Compound	Symmetry	System	Functional	Result	experimental value
CaF2-type CoSi2	-	Al substitutional on Co, 1/8 substitution	r²SCAN	lattice parameter a 5.378 Å; mean dopant-site bond length (CN = 8) 2.496 Å; per-atom volume change ΔV/V0 3.672 %	-
BC2N	Pmm2, No. 25	-	GGA-PBEsol	lattice parameter a 2.525 Å; cell length b 2.551 Å; unit cell dimension c 3.627 Å	-
orthorhombic NiGe	Pnma	-	GGA-PBEsol	lattice parameter a 5.325 Å; cell length b 3.433 Å; unit cell dimension c 5.740 Å; crystal density 8.313 g cm⁻³; average nearest-neighbor distance ⟨dNN⟩ 2.324 Å; minimum nearest-neighbour distance 2.324 Å	a = 5.381, b = 3.428, c = 5.811 Å (on the paper's own axes)
ZrWC	P3m1	-	GGA-PBEsol	lattice parameter a 3.116 Å; unit cell dimension c 5.041 Å	-
BSbO4	I41/amd, No. 141	Mo substitutional on Sb, with 25% molybdenum	r²SCAN	lattice parameter a 6.249 Å; unit cell dimension c 5.501 Å; mean dopant-site bond length (CN = 8) 2.061 Å; per-atom volume change ΔV/V0 -0.347 %	-
Mg4CdCuO6	P2/m, No. 10	N substitutional on O (site 1 of 4), with 8.33% nitrogen	DFT-LDA	lattice parameter a 5.261 Å; cell length b 2.990 Å; unit cell dimension c 7.478 Å; mean dopant-site bond length (CN = 5) 2.108 Å; per-atom volume change ΔV/V0 0.372 %	-
ZnSiO3	Imm2	-	GGA-PBEsol	lattice parameter a 2.751 Å; cell length b 10.86 Å; unit cell dimension c 5.868 Å	-
MgZn4O5	I-4m2, No. 119	Cl substitutional on O (site 3 of 3), with 10% chlorine	GGA-PBE	lattice parameter a 3.359 Å; unit cell dimension c 23.46 Å; mean dopant-site bond length (CN = 4) 2.446 Å; per-atom volume change ΔV/V0 7.229 %	-
TiSi2O6	C222, No. 21	Sb substitutional on Ti, 1/4 substitution	GGA-PBE	lattice parameter a 5.195 Å; cell length b 9.551 Å; unit cell dimension c 5.878 Å; mean dopant-site bond length (CN = 4) 2.001 Å; per-atom volume change ΔV/V0 1.338 %	-
Zn3SSeTe	P3m1	-	GGA-PBE	lattice parameter a 4.090 Å; unit cell dimension c 10.02 Å; crystal density 4.974 g cm⁻³; average nearest-neighbor distance ⟨dNN⟩ 2.452 Å; minimum nearest-neighbour distance 2.346 Å	-
AgReO4	I41/a, No. 88	-	r²SCAN	lattice parameter a 5.367 Å; unit cell dimension c 11.58 Å	a = 5.35 Å (scheelite type)
Hf3Ti3NiAl2	Amm2, No. 38	-	GGA-PBEsol	lattice parameter a 3.168 Å; cell length b 13.14 Å; unit cell dimension c 7.572 Å; crystal density 8.344 g cm⁻³; average nearest-neighbor distance ⟨dNN⟩ 2.658 Å; average distance from Hf to its 2 nearest neighbors 2.650 Å	-
BaCr2As2	I4/mmm, No. 139	Sr substitutional on Ba, 1/5 substitution	GGA-PBE	lattice parameter a 3.958 Å; unit cell dimension c 13.63 Å; mean dopant-site bond length (CN = 8) 3.360 Å; per-atom volume change ΔV/V0 -1.180 %	-
Ta2NbC3	Immm, No. 71	-	GGA-PBEsol	lattice parameter a 3.144 Å; cell length b 4.437 Å; unit cell dimension c 9.433 Å; crystal density 12.39 g cm⁻³; average nearest-neighbor distance ⟨dNN⟩ 2.217 Å; minimum nearest-neighbour distance 2.215 Å	-
MgCdZn2O4	P1, No. 1	-	GGA-PBEsol	lattice parameter a 3.303 Å; cell length b 5.737 Å; unit cell dimension c 5.754 Å	-
MgZn4S5	R3m, No. 160	I substitutional on S (site 1 of 5), with 20% iodine	DFT-LDA	lattice parameter a 3.824 Å; unit cell dimension c 50.77 Å; mean dopant-site bond length (CN = 4) 2.829 Å; per-atom volume change ΔV/V0 11.17 %	-
YRh3B	R-3m, No. 166	Hf substitutional on Y, 1/7 substitution	GGA-PBEsol	lattice parameter a 5.854 Å; unit cell dimension c 7.166 Å; mean dopant-site bond length (CN = 12) 2.856 Å; per-atom volume change ΔV/V0 -0.752 %	-
CoCuAl3	P3m1, No. 156	-	GGA-PBEsol	lattice parameter a 4.032 Å; unit cell dimension c 4.895 Å; crystal density 4.902 g cm⁻³; average nearest-neighbor distance ⟨dNN⟩ 2.410 Å; minimum nearest-neighbour distance 2.372 Å	-
Ga3Al2As5	Cm, No. 8	Fe substitutional on Ga (site 1 of 3), 1/9 substitution	r²SCAN	lattice parameter a 6.947 Å; cell length b 4.010 Å; unit cell dimension c 16.50 Å; mean dopant-site bond length (CN = 4) 2.431 Å; per-atom volume change ΔV/V0 -0.210 %	-
GaAlO3	R32, No. 155	Cl substitutional on O (site 1 of 2), 1/24 substitution	GGA-PBEsol	lattice parameter a 4.977 Å; unit cell dimension c 13.44 Å; mean dopant-site bond length (CN = 4) 2.264 Å; per-atom volume change ΔV/V0 5.048 %	-
VCoSi	F-43m	-	GGA-PBE	lattice parameter a 5.417 Å; crystal density 5.765 g cm⁻³; average nearest-neighbor distance ⟨dNN⟩ 2.346 Å; average distance from V to its 4 nearest neighbors 2.346 Å	-
CaHfPt2	Amm2	-	DFT-LDA	lattice parameter a 4.444 Å; cell length b 3.394 Å; unit cell dimension c 10.06 Å; crystal density 13.32 g cm⁻³; average nearest-neighbor distance ⟨dNN⟩ 2.733 Å; minimum nearest-neighbour distance 2.688 Å	-
Si6GeSn5	P3m1	Ga substituting for Sn (site 5 of 5), 1 in 15	GGA-PBE	lattice parameter a 4.182 Å; unit cell dimension c 20.94 Å; mean dopant-site bond length (CN = 4) 2.511 Å; per-atom volume change ΔV/V0 -1.329 %	-
rock-salt BaO	Fm-3m, No. 225	Sr substitutional on Ba, 1/16 substitution	GGA-PBE	lattice parameter a 5.550 Å; mean dopant-site bond length (CN = 6) 2.695 Å; per-atom volume change ΔV/V0 -1.155 %	-
Pt5SSe5Te4	Cm, No. 8	Sb substitutional on Pt (next to 2 Se and 4 Te), with 20% antimony	PBE+D3(BJ)	lattice parameter a 34.33 Å; cell length b 3.887 Å; unit cell dimension c 5.080 Å; mean dopant-site bond length (CN = 6) 2.950 Å; per-atom volume change ΔV/V0 5.963 %	-
orthorhombic CdP2	-	-	r²SCAN	lattice parameter a 9.936 Å; cell length b 5.429 Å; unit cell dimension c 5.193 Å; crystal density 4.134 g cm⁻³; average nearest-neighbor distance ⟨dNN⟩ 2.295 Å; minimum nearest-neighbour distance 2.166 Å	a = 9.9, b = 5.408, c = 5.171 Å (diffraction, on the paper's own axes), density = 4.19 g/cm³ (α, single crystal, directly measured density)
PbB2GeO6	R-3, No. 148	Si substitutional on B, 1/8 substitution	GGA-PBEsol	lattice parameter a 4.825 Å; unit cell dimension c 17.10 Å; mean dopant-site bond length (CN = 3) 1.708 Å; per-atom volume change ΔV/V0 4.184 %	-
IrCo3Si4	R3, No. 146	Pt substitutional on Ir, 1/4 substitution	r²SCAN	lattice parameter a 6.344 Å; unit cell dimension c 7.809 Å; mean dopant-site bond length (CN = 13) 2.610 Å; per-atom volume change ΔV/V0 0.330 %	-
wurtzite MgS	P63mc	As substituting for S, 6.25% As	r²SCAN	lattice parameter a 4.058 Å; unit cell dimension c 6.418 Å; mean dopant-site bond length (CN = 4) 2.597 Å; per-atom volume change ΔV/V0 1.296 %	-
ScInAl2O6	R3, No. 146	-	GGA-PBEsol	lattice parameter a 5.114 Å; unit cell dimension c 13.29 Å	-
Ge3Si	P63mc, No. 186	-	GGA-PBEsol	lattice parameter a 3.966 Å; unit cell dimension c 13.00 Å; crystal density 4.615 g cm⁻³; average nearest-neighbor distance ⟨dNN⟩ 2.414 Å; smallest separation between two non-hydrogen atoms 2.398 Å	-
SnSi3Ge4	Pmm2	-	GGA-PBEsol	lattice parameter a 4.022 Å; cell length b 8.055 Å; unit cell dimension c 5.675 Å	-